Simulation summary

TASK run on O4SiTi (C2221, No. 20) (remark: doubtful) finished: hole effective mass (harmonic mean over directions) = 1.698 m₀
DFT-HSE06 run on rhombohedral Al4C3 (remark: without LO-TO splitting) finished: ω_max(Γ) = 890 cm^-1; vs measured: highest zone-centre phonon = 864 cm⁻¹ (the highest of six Raman-active modes, at room temperature, by Raman spectroscopy, on a powder)
DFT-HSE06 run on K2O5P2S (Imm2, No. 44) finished: theoretical Eg = 5.48 eV
r²SCAN50 run on ordered PbHf0.5Ti0.5Se3 (P-1, No. 2) (remark: doubtful) finished: theoretical Eg = 2.82 eV
DFT-HSE06 run on ordered Ba0.5Ca0.5Se0.5S0.5 (P1, No. 1) finished: E_f = -2.23 eV/atom
r²SCAN+rVV10 run on GeTe (Cmc21), on the lattice of SiTe finished: nearest-neighbor distance averaged over all atoms = 2.525 angstrom, Ge-site bond length averaged over the 4 nearest neighbours = 2.525 angstrom
DFT-r2SCAN run on FeNi2S4 (C2/m, No. 12), at the lattice parameters of FeNi2Se4 finished: nearest-neighbor distance averaged over all atoms = 2.377 angstrom, average first-shell bond length around the S site = 2.469 angstrom
DFT-HSE06 run on Ba2H7Tc (Cm, No. 8) finished: atomic volume = 14.2 Å³/atom